Calculated properties

rhombohedral BTO (+3% biaxial strain in the (0001) plane) was studied in WC, where its mean atomic volume equals 13.5 A^3/atom. As measured, unstrained BaTiO3 (R3m) has a volume of 12.83 Å³/atom (diffraction).